Simulation summary

Formula  Space group  Case  Method  Remark  Volume [Å³ per atom]  experimental value
WGeSi  I4mm  +0.75% isotropic strain within the (100) plane  PET-MAD-S 1.6 (machine-learned potential)  -  14.3  -
ZrC  P63/mmc  -  GGA-PBE  -  13.0  ZrC (Fm-3m): volume = 12.98 Å³/atom (298 K, diffraction)
AgCu3O2  Cmce  -2% uniaxial strain along [100]  GGA-PBEsol  -  13.8  -
SbBN₂  C2/m  -  rev-vdW-DF2  -  12.2  -
WMoSe4  P-3m1  -  GFN1-xTB (tight binding)  doubtful: it relaxed to a cell whose proportions differ from the given one's by over 8%  19.3  -
VSn₃S₆Se₂  P2/m  -  PBE+D3(BJ)  -  22.0  -
MnZnSb₂O₇  C2  under uniaxial strain of -0.8% in the [010] direction  GGA-PBE  -  14.9  -
zinc lanthanum tantalum nitride (Zn₂LaTaN₄)  I-4m2  -  MACE-MPA-0 (machine-learned potential)  -  13.3  -